Q: What does WC give for BaFeO<sub>3</sub> (Pm-3m, #221) (applied [001]–[110] shear of +1.5%)?
A: The magnetic moment is 0.72 μB per atom.
As measured, unstrained BaFeO3 (cubic perovskite, Pm-3m) has a saturation moment per atom of 0.7 μB (powder, in a saturating field, magnetisation).

Q: What does PET-OMat-S (machine-learned potential) give for AlB<sub>4</sub>P<sub>5</sub> (Cm, #8)?
A: The volume is 13.3 Å³ per atom.

Q: What does PBE give for GaBAsSb (P3m1, #156)?
A: The density is 5.416 g/cm³, the mean distance to the nearest neighbour is 2.336 Å, the lattice constant a is 3.895 Å, the lattice constant c is 19.40 Å and the mean distance from the B site to its 4 nearest neighbours is 2.309 Å.

Task: estimate the PBE result for rutile tin dioxide (P4<sub>2</sub>/mnm, #136) (ε<sub>biax</sub> = -1% in the (001) plane).
Answer: volume 12.5 Å³ per atom
In the lab, unstrained SnO2 (P42/mnm) shows a volume of 11.92 Å³/atom (diffraction).

Q: What does PBE+D3 give for LiCH<sub>3</sub>Se<sub>3</sub> (Pna2<sub>1</sub>, #33) (remark: doubtful: it includes the strain energy of another functional's geometry)?
A: The formation energy is -0.05 eV per atom.

Task: estimate the mBJ result for PbZnO2 (P4mm) (-1.2% uniaxial strain along [110]).
Answer: computed band gap 2.28 eV

Q: What does PET-OMAD-S (machine-learned potential) give for ordered Ta<sub>0.375</sub>Nb<sub>0.625</sub>N (Imm2, #44) ([001] axis strained by +2.4%, remaining dimensions unchanged)?
A: The energy relative to the unstrained cell is 9.066 meV/atom and the uniaxial stress, positive in tension is 11.35 GPa.

Q: What does r2SCAN give for Pb2SeTe (P4/mmm) (at 1.5 GPa)?
A: The shear modulus (Hill average) is 29.20 GPa, the Young's modulus (Hill average) is 73.94 GPa, the elastic constant C11 is 90.83 GPa, the elastic constant C12 is 57.12 GPa and the elastic constant C13 is 10.16 GPa.

Q: What does optB88-vdW give for IrRhCo<sub>2</sub> (Cm, #8) ([010] axis strained by +2%, remaining dimensions unchanged)?
A: The density of states within about 0.2 eV of the Fermi level is 1.485 states/eV per atom, the mean Fermi velocity is 3.031 10⁵ m/s, the spin polarisation near the Fermi level is -7.27 % and the largest spin moment on one atom is 1.174 μB.

Q: What does SevenNet-l3i5 (machine-learned potential) give for Ta<sub>5</sub>VN<sub>6</sub> (P-62m, #189)?
A: The lowest optical phonon at the zone centre (negative if imaginary) is 108.9 cm⁻¹.

Q: What does PBE+D3(BJ) give for AlBSb<sub>2</sub> (Amm2, #38)?
A: The density is 5.386 g/cm³, the mean distance to the nearest neighbour is 2.392 Å, the lattice constant a is 5.502 Å, the lattice constant b is 3.619 Å, the lattice constant c is 26.14 Å and the mean distance from the Sb site to its first shell of neighbours is 2.348 Å.

Task: estimate the PBEsol result for ordered Mg<sub>0.5</sub>Cd<sub>0.5</sub>ScV (Cmmm, #65) (ε<sub>biax</sub> = +0.8% in the (001) plane).
Answer: density of states within about 0.2 eV of the Fermi level 0.655 states/eV per atom, energy relative to the unstrained cell 0.429 meV/atom and mean in-plane stress, positive in tension 0.568 GPa